Calculated properties

Compound & Space group & Functional & θ$_{D}$ from elastic constants [K] & measured \\
\hline
NbSi$_{3}$C$_{2}$Ge$_{2}$ & Cm & GFN1-xTB (tight binding) & 383.8 & - \\
PbSi2CGe2 & Imm2 & LDA & 400.6 & - \\
MoCrSb4 & P2/m & PET-OMat-S (machine-learned potential) & 247.7 & - \\
CsCdClI2 & Pmmm & PBE & 133.7 & - \\
Heusler Co$_{2}$MnGa & - & PBEsol & 483.7 & Debye temperature 360 K (L21 full Heusler, single crystal, calorimetric, specific heat) \\
MoCoSi & F$\bar{4}$3m & PBE & 467.2 & - \\
HfNbN$_{2}$ & P$\bar{6}$m2 & PBE & 564.9 & - \\
Sn$_{3}$Ge$_{3}$Pb$_{4}$ & Imm2 & PBE & 157.2 & - \\
MgZnSe$_{2}$ & P3m1 & r2SCAN & 260.1 & - \\
hcp Al & P63/mmc & PBEsol & 382.0 & Al (fcc, Fm-3m): Debye temperature 428 K \\
Sn$_{2}$SeO$_{3}$ & R$\bar{3}$m & WC & 343.6 & - \\
In3AlP2As2 & R3m & PBE & 289.7 & - \\
β-SrSi2 & I41/amd & PET-OMat-S (machine-learned potential) & 370.3 & SrSi2 (P4332): Debye temperature 380 K (polycrystal, from elastic constants, quoted from Hashimoto et al.) \\
PdCd & P$\bar{6}$m2 & r2SCAN & 227.2 & - \\
PbTaAsO$_{6}$ & P312 & PBE & 333.9 & - \\
Ge$_{11}$Si & Cm & PBEsol & 365.1 & - \\